When the Cl_Te defect in Cd4Se3Te [P4/mmm, No. 123] (sublattice concentration 1/4) is calculated with r²SCAN (remark: doubtful), the substitution energy is -1.63 eV.
When the (11-20) surface of InGaSb2 [P3m1] (11.1 Å film) is calculated with GGA-PBEsol, the calculated band gap is 0.80 eV. In the lab, bulk Ga0.5In0.5Sb (alloy, F-43m) shows a band gap of 0.43 eV.
We ran vdW-DF on the (110) surface of Cd2V2O7 [C2/m] (11.1 Å film) and found that its ionization energy is 7.23 eV.
When a neutral Mg vacancy (site 5 of 5) in Mg5ZnO6 [Cm] (36-atom cell, from the pure elements) is calculated with GGA-PBEsol, the defect formation energy is 8.15 eV.
We ran GGA-PBEsol on the neutral Va_Si defect (site 2 of 8) in TiPt7Si8 [Pm, No. 6] (supercell of 32 atoms) and found that its density of states within about 0.4 eV of the Fermi level is 0.359 states/eV per atom.
When InGa3AlP4As [Cm, No. 8] is calculated with r²SCAN, the mean distance from Ga to its 4 nearest neighbours is 2.387 Å and the mean distance from In to its 4 nearest neighbours is 2.546 Å.
When fcc indium is calculated with GGA-PBE, the density of states within about 0.2 eV of the Fermi level is 0.459 states/eV per atom and the mean Fermi velocity is 14.15 10⁵ m/s.
We ran GGA-PBE on the (010) face of CdHgZnTe3 [Imm2, No. 44] (d_slab = 6.7 Å) (remark: doubtful: it includes the strain energy of another functional's geometry) and found that its surface energy is 0.19 J/m2.
We ran r²SCAN on the (110) surface of HfSi2C3 [Cmc21] (5.0 Å film) and found that its electron affinity is 2.39 eV.
We ran r²SCAN on the (11-20) surface of Li2BiNbO6 [R-3] (7.9 Å film) and found that its electron affinity is 5.81 eV.
We ran MACE-MPA-0 (machine-learned potential) on In2Ga2As3Sb [R3m, No. 160] and found that its shear modulus (Hill average) is 23.31 GPa, its Young's modulus (Hill average) is 60.73 GPa, its elastic constant C11 is 88.40 GPa, its elastic constant C12 is 35.20 GPa, its elastic constant C13 is 29.53 GPa and its elastic constant C33 is 96.92 GPa.
We ran SevenNet-0 (machine-learned potential) on the neutral Va_Cr defect in Mo3CrN4 [P-6m2, No. 187] (relative to the pure elements, supercell of 32 atoms) and found that its defect formation energy is 0.70 eV.
We ran DFT-LDA on the (010) face of CdZnSe2 [Pmc2_1, No. 26] (d_slab = 7.2 Å) and found that its electron affinity is 4.09 eV.
When Sc3HfZr2FeTe2 [Pm, No. 6] is calculated with GGA-PBEsol (remark: doubtful), the density of states within about 0.4 eV of the Fermi level is 0.943 states/eV per atom.
When the (100) face of Pb2SnSe3 [Immm, No. 71] (d_slab = 4.3 Å) is calculated with GGA-PBEsol, the calculated smallest direct gap is 1.581 eV. Experiment gives Pb2SnSe3 (alloy, Fm-3m) a band gap of 0.1 eV (film, doped, 2 K, infrared Landau-level magneto-spectroscopy).
When MgCdZn8Se10 [Pm, No. 6] is calculated with PET-OMAD-S (machine-learned potential), the energy of formation is -0.70 eV/atom.
When the Si_Ge defect in YRh2Ge2 [I4/mmm, No. 139] (25% Si-doped) is calculated with r²SCAN, the density of states within about 0.4 eV of the Fermi level is 0.446 states/eV per atom.
We ran AM05 on La2YScO6 [R3, No. 146] (remark: doubtful) and found that its hole mass (harmonic mean over directions) is 1.792 m_e.
We ran GGA-PBEsol on the (100) surface of HfTa2O6 [I4/mmm] (7.1 Å film) and found that its surface energy is 1.00 J/m2.
We ran GGA-PBE on Ni3Cd3S4 [Pm, No. 6] (remark: doubtful) and found that its density of states within about 0.4 eV of the Fermi level is 0.403 states/eV per atom.
When the S_Br defect in Ti2PBr [P-6m2, No. 187] (25% S-doped) is calculated with GGA-PBE (remark: doubtful: the average over energy may be far from the value at the Fermi level itself, and can even change the other way), the density of states within about 0.4 eV of the Fermi level is 0.470 states/eV per atom.
When the neutral Va_W defect in tungstic oxide (WO3) [P4/mmm, No. 123] ((001) biaxial strain ε = -0.5%, 32-atom cell, W-rich limit) is calculated with GGA-PBEsol (remark: doubtful), the defect formation energy is 18.41 eV.
We ran PBE+D3(BJ) on HfTi4S3Se7 [P3m1, No. 156] and found that its density of states within about 0.4 eV of the Fermi level is 0.278 states/eV per atom.
We ran GGA-PBEsol on the neutral In_As defect in zinc blende indium(III) arsenide (supercell of 32 atoms) (remark: doubtful: the moment doesn't fit the electron count, so bands are partly filled on this k-mesh) and found that its net spin moment of the cell is 0.961 μB and its largest spin moment on one atom is 0.127 μB.